Hf₄InC₂Sb(112̄0) surface (P6̄m2), 6.7 Å thick layer / DFT (LDA) / density of states N(E) averaged over approximately E_F ± 0.2 eV: 0.574 states/eV per atom
tantalum niobium nitride TaNbN₂ (P6̄m2) / DFT (PBEsol) / calculated E_gap: 0.00 eV
GeS2 (P21/c) / rVV10 / hole effective mass m_h* harmonically averaged over directions: 0.669 m₀ / Voigt–Reuss–Hill shear modulus: 8.93 GPa / Young's modulus (Voigt–Reuss–Hill average): 23.08 GPa / Poisson's ratio (Voigt–Reuss–Hill average): 0.293 [experiment: GeS2 (amorphous): shear modulus = 8.9 GPa, Young's modulus = 20 GPa]
intermetallic Ba₂Ag₃In₆(101̄0) surface (P6̄2m), 14.9 Å thick layer / DFT (PBEsol) / work function Φ: 3.09 eV
Sn2S3Te (C2/m), sheet, 1 layer / PET-OMat-S (machine-learned potential) (remark: doubtful: it includes the strain energy of another functional's geometry) / ΔH_f: -0.28 eV atom⁻¹
intermetallic Ru₅Rh (R32) / HISS / calculated E_gap: 0.00 eV
Bi₂AsSe (R3̄m) / DFT (PBEsol) / ΔH_f: -0.11 eV atom⁻¹
lanthanum rhodium phosphide LaRh₂P₂ (P4/nmm), (100) slab, 6.2 Å thick layer / HISS / work function Φ: 3.79 eV
intermetallic RhPdBi₄(101) surface (P4/mmm), 11.6 Å thick layer / r²SCAN+SOC (remark: doubtful: it includes the strain energy of another functional's geometry) / surface energy: 0.46 J m⁻²
intermetallic LaZn₂Al₂ (I4/mmm), Hg_Al, 1 of 10 replaced / DFT (r2SCAN) / a: 4.271 Å / c-axis lattice parameter: 10.96 Å / mean distance between the dopant and its 4 nearest neighbours: 2.671 Å / atomic volume change ΔΩ/Ω_0: 1.228 %
barium chromium oxide BaCrO₄ (Cmcm), (001) slab, 15.9 Å thick layer / hybrid DFT (HSE06) / calculated E_gap: 3.97 eV [experiment: bulk BaCrO4 (Pnma): band gap = 2.63 eV (powder, UV-visible diffuse reflectance)]
YScTe (P4/nmm), (100) surface, 6.3 Å film / DFT (PBEsol) / density of states N(E) averaged over approximately E_F ± 0.2 eV: 1.196 states/eV per atom
cobalt nickel boride CoNi₂B (Cmcm) / DFT (r2SCAN) (remark: doubtful: it includes the strain energy of another functional's geometry) / ΔH_f: -0.15 eV atom⁻¹
AmOCl (P4/nmm), Br_Cl, 1 of 8 replaced / PBEsol+SOC / net magnetic moment of the simulation cell (spin only): 45.17 μ_B / maximum local spin moment: 5.631 μ_B / largest orbital moment magnitude on any atom: 1.753 μ_B
MgScCu2, (10-10) film, about 11 Å thick (on the ordered crystal's own axes) / HISS+SOC / work function Φ: 3.69 eV
CaRuP (P4/nmm), (100) surface, 12.1 Å film / hybrid DFT (HSE06) / work function Φ: 2.97 eV